Simulation summary

Formula  Space group  Case  Method  Result  experiment
Cr₂Si₂O₇  C2/m  -  r²SCAN+U+rVV10  formation energy -2.69 eV/atom  -
Cd2ZnSe2S  Cmc21  (110) surface  r²SCAN+rVV10  surface energy 0.49 J/m2  -
(001)-oriented Sc₃Se₂S₂ surface  C2/m  -  r²SCAN+rVV10  surface energy 0.64 J/m2  -
(131)-oriented SrIrAs₂ surface  Cmcm  -  r2SCAN  work function 3.84 eV  -
Hf2(CN2)N2  P-3m1  -  the Bethe-Salpeter equation for an X-ray absorption spectrum (on r²SCAN's bands)  cross-section at the first peak of the C K edge by the Bethe-Salpeter equation 13.5 Mb  -
TlEr3Te2  Immm  -  Boltzmann equation in r²SCAN+rVV10  mean width of the phonons, as a share of their frequency, in r2SCAN with dispersion forces at 300 K 0.7 %  -
InRhO₃  Pnma  -  r2SCAN  net magnetic moment 0.00 μB/atom  -
Zr₂Se₃S₃  Pm  -  r²SCAN+rVV10  volume 22.4 Å³/atom  -
Ni3Ga  Pm-3m  -  r2SCAN  shear modulus 91 GPa; Young's modulus 237 GPa  -
Mg2SiSe4  Pnma  -  HSE06  theoretical least direct gap 3.07 eV  -
(001)-oriented Sr₄Mn₃O₁₀ surface  Cmce  -  r²SCAN+U  surface energy 1.00 J/m2  -
scheelite SrWO₄  -  -  HSE06  least vertical distance from the electrons' band to the next, near its edge, in HSE06, up to 5 eV 0.00 eV; greater of the two carriers' density-of-states masses in HSE06 3.76 mₑ  -
TaGa  P4/mmm  -  r2SCAN  net magnetic moment 0.00 μB/atom  -
CuV2O6  P-1  -  Boltzmann equation in the hybrid HSE06  share of the lattice thermal conductivity that is tunnelling between modes at 300 K by the Boltzmann equation in HSE06 9.14 %; mean width of the phonons, as a share of their frequency, in HSE06 at 300 K 3.0 %  -
chalcopyrite AgGaSe₂  -  -  HSEsol  theoretical least direct gap 1.35 eV; density 5.77 g/cm³; energy above competing phases -60 meV/atom  band gap 1.7 eV (optical absorption edge), density 5.84 g/cm³ (chalcopyrite, X-ray)
ZrSnTe₄  Cmc2₁  -  HSE06  theoretical least direct gap 0.70 eV  -
SrB2O4  Pbcn  -  r2SCAN  net magnetic moment 0.00 μB/atom  -
Hf₂Ge  I4/mcm  -  r²SCAN, intrinsic part, bands filled at 300 K  spin Hall conductivity in r2SCAN with the spin along its own flow 97 ħ/e S/cm; spin Hall conductivity in r2SCAN -233 ħ/e S/cm  -
CsY(SeO₃)₂  Pa3̄  -  Boltzmann equation in r²SCAN  share of the lattice thermal conductivity that is tunnelling between modes at 300 K by the Boltzmann equation in r2SCAN 29.20 %; ratio of the best direction's lattice thermal conductivity to the worst's at 300 K by the Boltzmann equation in r2SCAN 1.00; lattice thermal conductivity in r2SCAN at 300 K in the worst direction 0.97 W/(m K); mean width of the phonons, as a share of their frequency, at 300 K by the Boltzmann equation in r2SCAN 4.50 %; mean lattice thermal conductivity at 300 K by the Boltzmann equation in r2SCAN 0.97 W/(m K)  -
SrBiMn₂O₆  I4mm  -  r2SCAN  density 7.19 g/cm³; energy above competing phases 21 meV/atom; cohesive energy 4.91 eV/atom; states at Fermi level 0.10 per eV per atom  -
GaZr4Se8  F-43m  -  r²SCAN+rVV10  bulk modulus 59 GPa  -
Sc₅Ge₄  Pnma  -  r2SCAN  net magnetic moment 0.00 μB/atom  -
BaIrIn₄  Pmma  -  r2SCAN  net magnetic moment 0.00 μB/atom  -
CaCdSn₂As₄  I4̄  -  r²SCAN+rVV10  formation energy -0.35 eV/atom  -